First-principles data

PET-OMAD-S (machine-learned potential) run on Cu2InGaO4 in C2/m finished: volume = 12.3 Å³ per atom
PBEsol run on BaZnTe2O7 in Ama2, -3% biaxial strain in the (001) plane finished: volume = 13.5 Å³ per atom [lab value: unstrained BaZnTe2O7 (Ama2): volume 14.12 Å³/atom (296 K, diffraction)]
PBEsol run on CdAs2 in I4122, (001) plane strained biaxially by -2% finished: volume = 24.1 Å³ per atom
r²SCAN+D3(BJ) run on Nb2S in P4/nmm finished: volume = 16.9 Å³ per atom